cubic strontium titanate in Pm$\bar{3}$m
functional: PBE+U
remark: doubtful
m$_{h}$* (harmonic average over directions): 1.167 m₀

stishovite (silica)
functional: WC
calculated band gap: 5.0 eV
lab value: optical gap 8.75 eV (single crystal, 290 K, optical absorption threshold)

NbTiS$_{4}$ in Cmmm
functional: GGA-PBE
remark: doubtful: it includes the strain energy of another functional's geometry
energy relative to the R$\bar{3}$m phase: -266.6 meV atom⁻¹

wurtzite beryllium telluride, +1.5% uniaxial strain along [11-20]
functional: SCAN
total energy per atom referenced to zero strain: 1.671 meV atom⁻¹
axial stress under uniaxial loading (tensile positive): 1.583 GPa

GeSnSSe in R3m, +1% biaxial strain in the (0001) plane
functional: LDA
total energy per atom referenced to zero strain: 1.344 meV atom⁻¹
mean biaxial stress (tension positive): 0.956 GPa

RuPtCu2Al8 in C222, -0.75% biaxial strain in the (001) plane
functional: r²SCAN
longest Al bond length in the first coordination shell: 3.274 Å
strain component in the direction normal to (001): 0.725 %

TiSiO4 in P2
functional: r²SCAN
electron band mass: 1.79 m₀

Sn$_{2}$CGe in P3m1
functional: LDA
DOS within ~0.2 eV of E$_{F}$: 0.158 states/eV per atom

Cu6InSn in Pmm2
functional: GGA-PBE
unit cell dimension a: 2.976 Å
lattice constant b: 8.192 Å
volumetric mass density: 8.193 g/cc
mean NN distance: 2.589 Å

PbZnSSe in R3m, on the lattice of PbCdSSe
functional: GGA-PBE
lowest optical phonon frequency at Γ (imaginary shown as negative): 34.00 cm-1
mean electronic dielectric constant ε$_{∞}$: 8.383
n$_{avg}$ (long-wavelength limit, mean over directions): 2.895

ZnSr$_{2}$N$_{2}$ in I4/mmm
functional: GGA-PBEsol
remark: doubtful
mean electronic dielectric constant ε$_{∞}$: 6.484
n$_{avg}$ (long-wavelength limit, mean over directions): 2.546

Ge$_{5}$Si in I$\bar{4}$m2
functional: GGA-PBEsol
calculated band gap: 0.3 eV

TaMo3S8 in Imm2, -0.5% uniaxial strain along [010]
functional: GFN1-xTB (tight binding)
DOS within ~0.4 eV of E$_{F}$: 0.320 states/eV per atom

SnHgSeTe in P4/mmm
functional: PET-MAD-S 1.6 (machine-learned potential)
lowest optical phonon frequency at Γ (imaginary shown as negative): -75.42 cm-1

CdHgSr$_{4}$Ge$_{2}$ in R$\bar{3}$m, -3% biaxial strain in the (11-20) plane
functional: GGA-PBEsol
volume per atom: 28 Å³ per atom

indium niobate (InNbO$_{4}$) in I$\bar{4}$m2
functional: GGA-PBEsol
calculated band gap: 2.0 eV

lithium gallate (LiGaO$_{2}$) in P4/mmm, -0.8% uniaxial strain along [001]
functional: GW (G0W0@PBEsol)
calculated band gap: 3.7 eV
lab value: unstrained LiGaO2 (Pna21): band gap 5.6 eV (powder, optical band gap)

cubic silicon nitride
functional: GGA-PBEsol
lowest optical phonon frequency at Γ (imaginary shown as negative): 310.0 cm-1
mean electronic dielectric constant ε$_{∞}$: 5.306
lab value: Si3N4 (phase not stated): electronic permittivity 4

GST124 (GeSb$_{2}$Te$_{4}$) in R$\bar{3}$m, -0.75% uniaxial strain along [1-100]
functional: LDA
volume per atom: 29 Å³ per atom

Hf3S5Te, sheet
functional: GGA-PBE
remark: without LO-TO splitting
highest optical phonon frequency at Γ: 308 cm-1

VTa$_{3}$S$_{7}$Se in P3m1
functional: HSE06
largest single-site spin moment (m$_{max}$): 1.094 μB

B$_{4}$PAs$_{2}$Sb in Pmm2
functional: GGA-PBE
electron band mass: 0.30 m₀

titanium ditelluride (TiTe$_{2}$), 2D form, on the lattice of MoTe2
functional: GGA-PBE
workfunction: 4.5 eV

WVS2Te2, isolated sheet, +3% in-plane biaxial strain
functional: GGA-PBEsol
net magnetization: 0.0 Bohr magnetons per atom